Simulation summary

When BeCN2 in I-4m2, no. 119 is calculated with r2SCAN, the calculated density is 2.15 g/cm^3, the formation energy with respect to competing phases is 57 meV per atom and the cohesive energy of the solid is 5.78 eV atom⁻¹.

We ran r²SCAN+rVV10 on a Ba2Sb(101) slab in I4/mmm, no. 139 and found that its surface energy is 0.52 J m⁻².

When an In4Te(210) slab in I4/m, no. 87 is calculated with r²SCAN+rVV10, the surface energy is 0.43 J m⁻².

When Cu2ZnSiTeS3 in Cm is calculated with derived from AMSET without the carriers' screening of phonons (r²SCAN's bands fitted to HSE06's, with spin-orbit coupling), and from the phonons' Boltzmann equation (r²SCAN), the maximum p-type thermoelectric figure of merit at 600 K (κ_L scaled from 300 K) is 0.38.

When Li6ZnGe2 in C2/m is calculated with r²SCAN, with independent particles, the k_film(248 nm) is 2.34 and the n_film(248 nm) is 1.27.

When SrPd2Bi2 in P21/m, no. 11 is calculated with r2SCAN, the formation energy is -0.64 eV atom⁻¹.

When Y6WO12 in R-3, no. 148 is calculated with r²SCAN+rVV10, the average volume per atom is 13.4 Å^3/atom. In experiments on it, the volume is 13.48 Å³/atom (diffraction).

We ran r²SCAN+rVV10 on kesterite copper zinc germanium sulfide (gap: G0W0, wavelength: 248, thickness: 500) and found that its calculated Kane parameter E_p for the transition across the lowest direct bandgap is 1.35 eV.